First-principles data

LaAuGa2 (space group R-3m), +3% biaxial strain in the (0001) plane
functional: DFT-HSE06
density of states within about 0.2 eV of the Fermi level: 0.381 states/eV per atom
mean Fermi velocity: 6.457 10⁵ m/s
energy relative to the unstrained cell: 20.79 meV/atom
mean in-plane stress, positive in tension: 4.371 GPa

MgCd2ZnS2O2 (space group Pm)
functional: rMS-RPBEl
remark: doubtful: it includes the strain energy of another functional's geometry
formation energy: -1.1 eV per atom

Sn2ZrF8 (space group C2/m), +2.4% biaxial strain in the (001) plane, other dimensions held
functional: rVV10
energy relative to the unstrained cell: 5.940 meV/atom
mean in-plane stress, positive in tension: 2.224 GPa

InBi (space group P4/nmm)
functional: HSEsol
volume: 29 Å³ per atom
lab value: volume 29.88 Å³/atom (diffraction)